DFT results

Experimentally, MgTiO3 (R-3) has a highest zone-centre phonon of 714 cm⁻¹ (powder, 293 K, Raman spectroscopy). According to SevenNet-l3i5+D3(BJ) (machine-learned potential), magnesium titanium trioxide [C2/m, no. 12] (remark: without LO-TO splitting) has a highest-frequency Γ mode without LO–TO splitting of 852 cm⁻¹.
According to EAM (force field), Co2 Cu1 [I4/mmm, no. 139] (remark: without LO-TO splitting) has a highest-frequency Γ mode without LO–TO splitting of 267 cm⁻¹.
According to PBEsol, ordered Sc0.8Al0.2N [I4/mmm, no. 139] (remark: without LO-TO splitting) has a highest-frequency Γ mode without LO–TO splitting of 747 cm⁻¹.
According to PBE, ordered Mg0.4Hg0.2Zn0.4Te [R3m, no. 160] (remark: without LO-TO splitting) has a highest-frequency Γ mode without LO–TO splitting of 271 cm⁻¹.
At the PBE+D3(BJ) level, Bi1 Sb1 Se3 [R3m, no. 160] (remark: without LO-TO splitting) shows a highest-frequency Γ mode without LO–TO splitting of 193 cm⁻¹.
According to LDA, CdZn2SSe2 [Cm] (remark: without LO-TO splitting) has a highest-frequency Γ mode without LO–TO splitting of 316 cm⁻¹.
According to PET-MAD-S 1.6 (machine-learned potential), Mo4 Nb3 [C2/m, no. 12] (remark: without LO-TO splitting) has a highest-frequency Γ mode without LO–TO splitting of 211 cm⁻¹.
At the PBEsol level, Co1 F4 Mg1 [Cmmm, no. 65] (remark: without LO-TO splitting) shows a highest-frequency Γ mode without LO–TO splitting of 508 cm⁻¹.